Simulation summary

crystal	symmetry	case	functional	remark	result	lab value
VSnS3Te	#156	neutral sulfur-on-tellurium antisite (S_Te), supercell of 24 atoms	r2SCAN+D3(BJ)	-	average DOS within approximately ±0.4 eV of the Fermi level 0.315 states/eV per atom; spin polarization ratio near the Fermi energy 71.76 %; M_tot per cell 4.649 μB; maximum atom-resolved spin moment 1.419 μB	-
Mg2Au2Ag3(100) slab	#12	13.2 Å thick film	MS0	-	E_vac − E_F 3.6 eV	-
W4C3	#139	neutral tungsten vacancy defect (VW) (4-fold site), in the carbon-rich limit, using a cell of 35 atoms	DFT-r2SCAN	-	defect formation enthalpy ΔH_f 1.1 eV	-
KNaLi2Ti2Cr2Se8	#12	-	DFT-PBEsol	doubtful	calculated band gap E_g 0.0 eV	-
Ti5NbIr6	Immm	neutral N interstitial, 24-atom cell, from the pure elements	DFT-HSE06	doubtful: it includes the strain energy of another functional's geometry	defect formation enthalpy ΔH_f -1.4 eV	-
RbKAuSb	#11	neutral gold-on-potassium antisite (AuK), 32-atom supercell, elemental reference states	DFT (LDA)	doubtful: it includes the strain energy of another functional's geometry	defect formation enthalpy ΔH_f 1.1 eV	-
CaRh2GeP	I4mm	(100) surface, 4.0 Å film	DFT-r2SCAN	-	E_vac − E_F 4.1 eV	-
PdCu2Al3	P4/mmm	-	DFT (LDA)	-	average DOS within approximately ±0.4 eV of the Fermi level 0.222 states/eV per atom	-
SnGe3Si3	#160	-	DFT-r2SCAN	-	G_Hill 50.70 GPa; E_VRH 123.7 GPa; second-order elastic constant C11 143.9 GPa; second-order elastic constant C12 39.39 GPa; second-order elastic constant C13 33.06 GPa	-
Pb2CdSe3(10-10) slab	#164	14.6 Å thick film	DFT (LDA)	doubtful: it includes the strain energy of another functional's geometry	surface energy 0.5 J m-2	-
Pd3PtSi8	#12	-	AM05	doubtful: the k-mesh, or the interpolation on it, may be too coarse	average DOS within approximately ±0.4 eV of the Fermi level 0.332 states/eV per atom	-
CuAgAu2In2Al2Te8	#5	-	DFT-HSE06	-	heat of formation -0.4 eV atom⁻¹	-
SnB2TiO6	#148	substitutional bismuth impurity at the titanium site (BiTi), 1 in every 4 substituted	BEEF-vdW	doubtful: it includes the strain energy of another functional's geometry	substitution energy E_sub 6.3 eV	-
InGa4As5(010) slab	#8	4.1 Å thick film	DFT-r2SCAN	-	surface energy 0.5 J m-2	-
BaAg2SiS2Te2(100) slab	#5	7.1 Å thick film	DFT-HSE06	-	calculated band gap E_g 2.7 eV	-
RuFe2Ga	F-43m	neutral Ru-on-Fe antisite (next to 4 Fe and 4 Ru), 32-atom cell	AM05	-	average DOS within approximately ±0.4 eV of the Fermi level 1.073 states/eV per atom; spin polarization ratio near the Fermi energy -6.55 %; M_tot per cell 40.27 μB; maximum atom-resolved spin moment 2.642 μB	-
SrAg2In5	Immm	(010) surface, 12.2 Å film	PET-MAD-S 1.6 (machine-learned potential)	-	surface energy 0.7 J m-2	-
GaAl5As3Sb3	#6	neutral aluminum-on-antimony antisite (AlSb) (site 2 of 3), supercell of 48 atoms	DSH	doubtful	calculated largest E_g near the Fermi energy 0.783 eV; calculated electronic gap between occupied and empty levels 0.783 eV	-
ZnIn2	Fm-3m	Sn substituting for In, 1 in 16	r2SCAN+SOC	doubtful: it includes the strain energy of another functional's geometry	substitution energy E_sub 0.2 eV	-
Pt11Al5	#10	substitutional iridium impurity at the platinum site (IrPt) (site 1 of 7), 1 in every 22 substituted	r2SCAN+SOC	doubtful: it includes the strain energy of another functional's geometry	substitution energy E_sub 0.6 eV	-
LaRhSn3	#107	neutral lanthanum vacancy defect (VLa), supercell of 25 atoms	DFT-PBEsol	-	average DOS within approximately ±0.4 eV of the Fermi level 0.399 states/eV per atom	-
Tl2HgSiSe4	#121	-	MACE-MPA-0 (machine-learned potential)	-	atomic volume 29 Å3/atom	-
orthorhombic-I HfO2	-	-	DFT-HSE06	-	lattice constant a 5.064 Å; length of lattice vector b 10.03 Å; unit-cell edge length c 5.226 Å; theoretical density 10.54 g/cm3; average nearest-neighbour interatomic distance 2.079 Å; shortest nearest-neighbor distance 2.045 Å	a = 5.06, b = 10.017, c = 5.228 Å (diffraction, on the paper's own axes); HfO2 (tetragonal, P42/nmc): density 10.01 g/cm³ (theoretical density)
SrAuP(110) slab	#198	9.3 Å thick film	r2SCAN+D4	-	calculated band gap E_g 0.7 eV	-